PtTi₉O₂₀ (space group #65) by r²SCAN => volume 10.5 Å³/atom
Ag₃₂Cu₁₅Ga₂O₄(PO₄)₁₅ (space group #1) by r²SCAN => volume 13.0 Å³/atom
Ga₂Ge₂O₇ (space group #227) by PBEsol => volume 9.7 Å³/atom
CoSn₃Br₃ (space group #11) by r2SCAN+rVV10 => volume 25.9 Å³/atom
ZrNb₂S₇ (space group #11) by r2SCAN+rVV10 => volume 20.7 Å³/atom
Ti₂ZnN (space group #12) by r²SCAN => volume 12.9 Å³/atom
CdGa₂Se₄ (space group #146) by r2SCAN+rVV10 => volume 27.1 Å³/atom; vs measured: CdGa2Se4 (I-4): volume = 25.28 Å³/atom (diffraction)
LiBa₃TeF₅ (space group #129) by r²SCAN => volume 21.8 Å³/atom
SrMg₂₃O₂₄ (space group #65) by HSE06 => volume 9.6 Å³/atom
Rb₃Sc₂AlF₁₂ (space group #2) by r²SCAN => volume 15.6 Å³/atom
CuIn2Sn2 (space group P4bm) by r²SCAN => volume 23.5 Å³/atom
Ir₂Cu₃ (space group #164) by r²SCAN => volume 12.9 Å³/atom